Simulation summary

[r²SCAN] Rb₅AgSOTe (P4mm) (remark: without LO-TO splitting): maximum zone-center phonon frequency (no LO-TO splitting) = 545 cm-1
[PBEsol] BaMgGa (P4/nmm) (remark: without LO-TO splitting): maximum zone-center phonon frequency (no LO-TO splitting) = 226 cm-1
[PBEsol] Nb2Ni4Al3Ge3 (I4/mmm) (remark: without LO-TO splitting): maximum zone-center phonon frequency (no LO-TO splitting) = 329 cm-1
[HSE06] Hf₂ZrN (Cmmm) (remark: without LO-TO splitting): maximum zone-center phonon frequency (no LO-TO splitting) = 633 cm-1
[HSE06] C49 zirconium disilicide, +1.5% strain applied along the [100] axis (remark: without LO-TO splitting): maximum zone-center phonon frequency (no LO-TO splitting) = 447 cm-1
[HSE06] NbMoN (P4/nmm), biaxially strained by +1% in the (001) plane (remark: without LO-TO splitting): maximum zone-center phonon frequency (no LO-TO splitting) = 614 cm-1
[PBEsol+U+D4] CaCu₂SiSe₄ (I-42m), same cell size and shape as CaCu₂SiS₄ (remark: without LO-TO splitting): maximum zone-center phonon frequency (no LO-TO splitting) = 493 cm-1
[HSE12] Ta₃ZrW₂ (P4/mmm) (remark: without LO-TO splitting): maximum zone-center phonon frequency (no LO-TO splitting) = 201 cm-1
[HSE06] HfRuRhGa (F-43m) (remark: without LO-TO splitting): maximum zone-center phonon frequency (no LO-TO splitting) = 222 cm-1
[MACE-MPA-0 (machine-learned potential)] LaTi₂CoPd (I4mm) (remark: without LO-TO splitting): maximum zone-center phonon frequency (no LO-TO splitting) = 208 cm-1
[HISS] TiNiCuSi2 (I-4m2), on the lattice of ZrNiCuSi2 (remark: without LO-TO splitting): maximum zone-center phonon frequency (no LO-TO splitting) = 544 cm-1
[MACE-MPA-0 (machine-learned potential)] Na₂SrSnBr₆ (R3) (remark: without LO-TO splitting): maximum zone-center phonon frequency (no LO-TO splitting) = 148 cm-1
[HSE06] SrSnSeO₆ (P312), same cell size and shape as SrSnTeO₆ (remark: without LO-TO splitting): maximum zone-center phonon frequency (no LO-TO splitting) = 675 cm-1
[EAM (force field)] TaPd6Al (P4/mmm) (remark: without LO-TO splitting): maximum zone-center phonon frequency (no LO-TO splitting) = 264 cm-1
[rVV10] thallium fluoride (P4/nmm), at 1 GPa (remark: without LO-TO splitting): maximum zone-center phonon frequency (no LO-TO splitting) = 204 cm-1
[HSE06] VPt₅ (P4/mmm) (remark: without LO-TO splitting): maximum zone-center phonon frequency (no LO-TO splitting) = 288 cm-1
[HSE06] AgInCl₄ (I-4), at 3 GPa (remark: without LO-TO splitting): maximum zone-center phonon frequency (no LO-TO splitting) = 327 cm-1
[r²SCAN] Cu₄As (I4/m), -2.4% strain applied along the [110] axis (remark: without LO-TO splitting): maximum zone-center phonon frequency (no LO-TO splitting) = 210 cm-1
[non-SCC DFTB (tight binding)] w-boron nitride (P6₃mc) (remark: without LO-TO splitting): maximum zone-center phonon frequency (no LO-TO splitting) = 962 cm-1 [observed: BN (hexagonal, AA' stacking, P63/mmc): highest zone-centre phonon 1367 cm⁻¹ (infrared spectroscopy)]
[HSE06] Cu3Au-type Mn₃Ge, biaxially strained by +2% in the (001) plane, cell otherwise fixed (remark: doubtful; without LO-TO splitting): maximum zone-center phonon frequency (no LO-TO splitting) = 218 cm-1
[PBEsol] Ba₂AlBiO₆ (Fm-3m) (remark: without LO-TO splitting): maximum zone-center phonon frequency (no LO-TO splitting) = 677 cm-1
[LDA] CsRbGeCl₄ (I4mm), +1% strain applied along the [110] axis (remark: without LO-TO splitting): maximum zone-center phonon frequency (no LO-TO splitting) = 215 cm-1
[r²SCAN] RuRh₃Al₄ (P4/mmm), same cell size and shape as RuCo₃Al₄ (remark: without LO-TO splitting): maximum zone-center phonon frequency (no LO-TO splitting) = 489 cm-1
[vdW-DF-C09] MgTi₂O₄ spinel (Fd-3m) (remark: without LO-TO splitting): maximum zone-center phonon frequency (no LO-TO splitting) = 647 cm-1
[r²SCAN] SrAl2O4 (P21) (remark: without LO-TO splitting): maximum zone-center phonon frequency (no LO-TO splitting) = 899 cm-1
[r2SCAN+D3(BJ)] Sr₂CN₂F₂ (P-3m1) (remark: without LO-TO splitting): maximum zone-center phonon frequency (no LO-TO splitting) = 2126 cm-1
[r2SCAN+D3(BJ)] YHBr2 (P63/mmc), +2.4% biaxial strain in the (0001) plane (remark: without LO-TO splitting): maximum zone-center phonon frequency (no LO-TO splitting) = 1020 cm-1
[PBEsol] MgRh₂Si (P4/mmm) (remark: without LO-TO splitting): maximum zone-center phonon frequency (no LO-TO splitting) = 383 cm-1
[PET-OMat-S (machine-learned potential)] ordered Mg₀.₂₅Cd₀.₇₅Te (P3m1) (remark: without LO-TO splitting): maximum zone-center phonon frequency (no LO-TO splitting) = 247 cm-1
[SevenNet-0 (machine-learned potential)] L12 TiIr₃ (Pm-3m), biaxially strained by -1% in the (001) plane (remark: without LO-TO splitting): maximum zone-center phonon frequency (no LO-TO splitting) = 177 cm-1
[rVV10] Hf₃STe₃Se₂ (P1) (remark: without LO-TO splitting): maximum zone-center phonon frequency (no LO-TO splitting) = 267 cm-1
[MACE-MPA-0 (machine-learned potential)] InNiSb (F-43m) (remark: without LO-TO splitting): maximum zone-center phonon frequency (no LO-TO splitting) = 149 cm-1